{"compound": "Hf3TiO8", "space_group": "I-42m, #121", "method": "revPBE", "volume [Å³/atom]": 11}
{"compound": "La2VAlO6", "space_group": "P4/mmm, #123", "method": "GGA-PBE", "volume [Å³/atom]": 12}
{"compound": "ScGaAl2N4", "space_group": "Pm", "system": "-0.8% biaxial strain in the (001) plane", "method": "GGA-PBE", "volume [Å³/atom]": 12}
{"compound": "Hf2TiC3", "space_group": "I4/mmm, #139", "method": "PET-MAD-S 1.6 (machine-learned potential)", "volume [Å³/atom]": 12}
{"compound": "Sc3Ga2N5", "space_group": "I4/mmm, #139", "method": "PET-OMat-S+D3(BJ) (machine-learned potential)", "volume [Å³/atom]": 11}
{"compound": "hexagonal WC", "space_group": "P-6m2, #187", "method": "DFT-LDA", "volume [Å³/atom]": 10, "expt.": "volume 10.38 Å³/atom (300 K, diffraction)"}
{"compound": "Sc5AlN6", "space_group": "C2/m, #12", "system": "(001)-plane biaxial strain: +2%", "method": "GGA-PBE", "volume [Å³/atom]": 11}
{"compound": "TaSi4C5", "space_group": "R3m, #160", "method": "PET-OMAD-S (machine-learned potential)", "volume [Å³/atom]": 11}
{"compound": "spinel CdCr2Se4", "method": "GGA-PBE", "volume [Å³/atom]": 23, "expt.": "volume 22.12 Å³/atom (diffraction)"}
{"compound": "Li2BiSbO6", "space_group": "P4/m, #83", "method": "GGA-PBE", "volume [Å³/atom]": 12}
{"compound": "NiSe2", "space_group": "Pa-3, #205", "method": "GGA-PBEsol", "volume [Å³/atom]": 17, "expt.": "volume 17.67 Å³/atom (diffraction)"}
{"compound": "AgNiAl3", "space_group": "P3m1, #156", "method": "revPBE", "volume [Å³/atom]": 16}
{"compound": "AlB3N4", "space_group": "Imm2, #44", "system": "pressure: 4.5 GPa", "method": "GFN1-xTB (tight binding)", "volume [Å³/atom]": 9}
{"compound": "ZrTiPd2Si4", "space_group": "Pm, #6", "system": "(100)-plane biaxial strain: -1%", "method": "GGA-PBEsol", "volume [Å³/atom]": 15}
{"compound": "In2Al2AsSb3", "space_group": "Imm2, #44", "system": "pressure: 1 GPa", "method": "GGA-PBEsol", "volume [Å³/atom]": 24}
{"compound": "Co2GaAl2", "space_group": "P3m1, #156", "method": "GGA-PBEsol", "volume [Å³/atom]": 13}
{"compound": "D023 ZrAl3", "space_group": "I4/mmm", "system": "+3% biaxial strain in the (001) plane", "method": "r²SCAN", "volume [Å³/atom]": 18, "expt.": "unstrained ZrAl3 (I4/mmm): volume 17.28 Å³/atom (diffraction)"}
{"compound": "CrAu4", "space_group": "I4/m, #87", "method": "GGA-PBE", "volume [Å³/atom]": 17}
{"compound": "Pt", "space_group": "Fm-3m", "system": "at 3 GPa", "method": "GGA-PBEsol", "volume [Å³/atom]": 15, "expt.": "Pt (Fm-3m) at ambient pressure: volume 15.09 Å³/atom (diffraction)"}
{"compound": "TiAl", "space_group": "P4/nmm, #129", "system": "uniaxial strain ∥ [110]: +1%", "method": "GGA-PBEsol", "volume [Å³/atom]": 16}
{"compound": "CuIn2GeO6", "space_group": "P-6m2, #187", "system": "(11-20)-plane biaxial strain: -3%", "method": "DFT-LDA", "volume [Å³/atom]": 11}
{"compound": "CrNbN2", "space_group": "P4/mmm, #123", "system": "ISPIN = 1", "method": "GGA-PBEsol", "volume [Å³/atom]": 9}
{"compound": "Cs6ZnSnS6", "space_group": "Cm, #8", "system": "(100)-plane biaxial strain: -1.2%", "method": "GGA-PBEsol", "volume [Å³/atom]": 35}
{"compound": "InP", "method": "GFN1-xTB (tight binding)", "volume [Å³/atom]": 27, "expt.": "volume 25.27 Å³/atom (diffraction)"}